DFT results

NBT (NaBiTi₂O₆) (space group P4mm, No. 99), +0.5% biaxial strain in the (001) plane by DFT-LDA (remark: doubtful) → hole effective mass mh* harmonically averaged over directions 1.556 m0
half-Heusler MnIrSb, +0.75% biaxial strain in the (111) plane by DFT (PBEsol) → computed bandgap energy 0.00 eV
ordered Sn₀.₇₅Si₀.₂₅ (space group P4̄m2, No. 115), -0.8% uniaxial strain along [110] by PET-OMAD-S (machine-learned potential) → V/N 30.6 Å³ per atom
L10 NiFe by MACE-MPA-0 (machine-learned potential) → E − E(CuPt-type) -67.17 meV atom⁻¹
BiLiSe₂ (space group P4mm, No. 99) by DFT (PBEsol) → crystal density 6.383 g cm⁻³, average nearest-neighbor distance 2.686 Å, unit-cell parameter a 4.086 Å, lattice parameter c 5.826 Å, average nearest-neighbor distance at the 3-coordinate Bi site 2.821 Å
W₂CrCN₂ (space group Amm2, No. 38), -0.5% uniaxial strain along [100] by DFT (PBEsol) → V/N 9.5 Å³ per atom
lead zirconium oxide (PbZrO₃) (space group Pm3̄m, No. 221), at 5 GPa by HSE06 hybrid DFT → computed Eg^dir 3.484 eV
strontium titanium oxide (SrTiO₃) (space group R3m, No. 160), +2.25% biaxial strain in the (11-20) plane by PET-OMat-S+D3(BJ) (machine-learned potential) → E_strain 10.17 meV atom⁻¹, average in-plane stress (tensile positive) 5.701 GPa
TiZrBa₂O₆ (space group P4mm, No. 99), +1% biaxial strain in the (001) plane by PET-OMAD-S (machine-learned potential) → E_strain 2.619 meV atom⁻¹, average in-plane stress (tensile positive) 3.034 GPa
In3Ga3Al2As8 (space group P3m1), -2.4% biaxial strain in the (0001) plane by GFN1-xTB (tight binding) → V/N 23.4 Å³ per atom
GeScGaSe₄ (space group I4̄m2, No. 119) by r2SCAN meta-GGA (remark: doubtful: it includes the strain energy of another functional's geometry) → ΔHf -0.79 eV per atom
MgCd₅S₅Se (space group P31m, No. 157) by PBEsol+D3(BJ) → hole effective mass mh* harmonically averaged over directions 0.377 m0
manganese metal (Mn) (space group Im3̄m, No. 229) by r2SCAN meta-GGA (remark: not the ground state) → V/N 10.7 Å³ per atom [observed: Mn (I-43m): volume 12.20 Å³/atom (diffraction)]
InCdAgSb₂ (space group Cmc2₁, No. 36), +2% biaxial strain in the (001) plane by DFT (PBE) → V/N 26.8 Å³ per atom
CoNiF₂Cl₂ (space group Cmmm, No. 65) by DFT (PBE) (remark: doubtful: the gap is so narrow that the bands may be inverted) → hole effective mass mh* harmonically averaged over directions 1.317 m0
Zn₃Hg₂MgSe₆ (space group P31m, No. 157) by HSE06 hybrid DFT → computed Eg^dir 1.704 eV
Pd₅Hf (space group F4̄3m, No. 216) by optB88-vdW → electronic density of states near the Fermi level (within about 0.2 eV) 0.711 states/eV per atom
Zr₂NbHfO₈ (space group I4̄2m, No. 121) by MACE-MPA-0 (machine-learned potential) → ΔHf -3.30 eV per atom
SnZrS₄, 2D slab, +3% uniaxial strain in its plane, at right angles to a shortest lattice vector by PET-MAD-S 1.6+D3(BJ) (machine-learned potential) → E_strain 6.181 meV atom⁻¹, σ2D (uniaxial, tensile positive) 1.708 N/m
SnSrNCl (space group R3m, No. 160) by r²SCAN+D3(BJ) → computed bandgap energy 1.93 eV
GaPb₂SbO₆ (space group P4/mmm, No. 123), -1% biaxial strain in the (100) plane by DFT (PBE) → lattice parameter c 8.055 Å, crystal density 9.062 g cm⁻³, average nearest-neighbor distance 2.121 Å, minimum first-shell distance around Ga 1.981 Å, distance from Ga to its farthest first-shell neighbor 2.055 Å, strain perpendicular to the (100) plane 0.707 %
GaInSTe₂, 2D slab, on the lattice of InSbSTe2 by HSEsol → computed bandgap energy 0.00 eV
TlKTe (space group Pnma, No. 62) by HSE06 hybrid DFT → computed Eg^dir 1.425 eV
GeSSe (space group P3m1, No. 156), -1.6% biaxial strain in the (0001) plane by SevenNet-l3i5+D3(BJ) (machine-learned potential) (remark: without LO-TO splitting) → highest optical phonon frequency at Γ 332 cm^-1
Al₃Zn₂Fe (space group R3̄c, No. 167) by DFT (PBE) → unit-cell parameter a 4.902 Å, lattice parameter c 24.56 Å
metacinnabar (mercuric sulfide) by DFT (PBE) → ΔHf -0.12 eV per atom [observed: formation enthalpy -12.9 kcal/mol (metacinnabar)]
vanadium mononitride (VN) (space group P6₃/mmc, No. 194), +0.5% biaxial strain in the (0001) plane by DFT (PBEsol) → computed bandgap energy 0.00 eV [observed: unstrained VN (NaCl type, Fm-3m): band gap 0 eV (a metal, no gap)]
YCl, sheet, -1.2% biaxial strain in its plane by DFT (PBEsol) → E_vac − EF 4.77 eV
SnSb₂O₄ (space group R3̄m, No. 166), at 0.5 GPa by r²SCAN+D3(BJ) → total DOS at the Fermi energy 0.164 states/eV per atom
SnHfGe₄Si₂O₁₆ (space group C2/m, No. 12), +1.5% shear strain between [001] and [010] by PET-OMAD-S+D3(BJ) (machine-learned potential) → E_strain 0.895 meV atom⁻¹, shear stress 1.955 GPa
Ti2VCN2 (space group P-3m1), -0.8% uniaxial strain along [0001] by GFN1-xTB (tight binding) → V/N 8.8 Å³ per atom
orthorhombic tridymite (silicon dioxide) (space group C222₁, No. 20), -0.8% biaxial strain in the (100) plane by Vashishta (force field) → E_strain 0.406 meV atom⁻¹, average in-plane stress (tensile positive) -0.560 GPa